First-principles data

[DD-r²SCANH] NaZrPO₅ (No. 15), (001)-plane biaxial strain: +1.2%: theoretical energy band gap = 7.44 eV
[DFT (LDA)] Pd7Hg (Fm-3m): theoretical energy band gap = 0.00 eV
[LMBJ] Au₃TaSe₄ (No. 215): theoretical energy band gap = 1.06 eV
[GW (G₀W₀@r²SCAN)] MoMnCl5 (C2/c): theoretical energy band gap = 3.12 eV
[DFT-PBEsol] Hf4BC3 (Pm-3m), +2.4% uniaxial strain along [111], other dimensions held: theoretical energy band gap = 0.00 eV
[DFT-HSE06] Sc₄RuIr (No. 97), at 4 GPa: theoretical energy band gap = 0.00 eV
[DFT-HSE06] Y₄AlBi₅ (No. 87): theoretical energy band gap = 0.00 eV
[DFT-r2SCAN] BaCoCu₂ (No. 166): theoretical energy band gap = 0.00 eV
[rVV10] NbMo₃SSe₇ (No. 156): theoretical energy band gap = 0.00 eV
[rev-vdW-DF2] UAu₂ (No. 65): theoretical energy band gap = 0.00 eV
[PBE0-1/3] CdHgZn₂S₄ (No. 5): theoretical energy band gap = 3.38 eV
[HSE06+D3(BJ)] Mo₃SSe₅ (No. 8): theoretical energy band gap = 1.39 eV
[TASK] TiSnTaS₆ (No. 146): theoretical energy band gap = 0.00 eV
[DFT-HSE06] Cr₃MnSe₈ (No. 166): theoretical energy band gap = 0.00 eV
[DFT-HSE06] SrMgAl₄ (No. 191): theoretical energy band gap = 0.00 eV
[M06-SX] GeS (P21/m): theoretical energy band gap = 1.20 eV; vs measured: GeS (Pnma): band gap 1.8 eV (300 K)
[r²SCAN+D4] C₇H₆N₄O (No. 2): theoretical energy band gap = 2.24 eV
[r²SCANh] AgYPo₂ (No. 166): theoretical energy band gap = 1.43 eV
[DFT-PBEsol] Mn3CoFe6Ni6 (I4mm), -1.5% uniaxial strain along [001]: theoretical energy band gap = 0.00 eV
[DSH] Na₂TlPTe₄ (No. 121): theoretical energy band gap = 1.61 eV
[HISS+SOC] C4H6AuF6N2P (Pa-3), -1% uniaxial strain along [110]: theoretical energy band gap = 5.99 eV
[DFT-HSE06] CoPtNi₂Si₄ (No. 107), (001)-plane biaxial strain: +2.4%: theoretical energy band gap = 0.00 eV
[DFT-HSE06] Hg2Zn3S4Se (I-4m2): theoretical energy band gap = 1.75 eV
[HSEsol] MoRuCoAl (No. 47), using the TaRuCoAl cell parameters: theoretical energy band gap = 0.00 eV
[DFT (LDA)] Ti₂Ni₄InGa (No. 123): theoretical energy band gap = 0.00 eV
[DFT-r2SCAN] W₂Pt₂AgAu (No. 74): theoretical energy band gap = 0.00 eV
[rev-vdW-DF2] Si2CSn (Pmm2): theoretical energy band gap = 0.00 eV
[LAK] InB₃N₂Sb₂ (No. 25): theoretical energy band gap = 0.00 eV
[rSCAN] TiNi₂Pt (No. 123), (001)-plane biaxial strain: +1.5%: theoretical energy band gap = 0.00 eV
[rVV10] TiFe₄Ir (No. 216), uniaxial [001] strain of +1.2%: theoretical energy band gap = 0.00 eV
[DFT-HSE06] chalcopyrite MgSiAs2 (I-42d), +1.5% shear strain between [100] and [001]: theoretical energy band gap = 1.83 eV; vs measured: unstrained MgSiAs2 (I-42d): band gap 1.83 eV
[PBEsol+D3(BJ)] Al₂TeS₄ (No. 12), shear strain of +1.5% between the [010] and [100] directions: theoretical energy band gap = 1.51 eV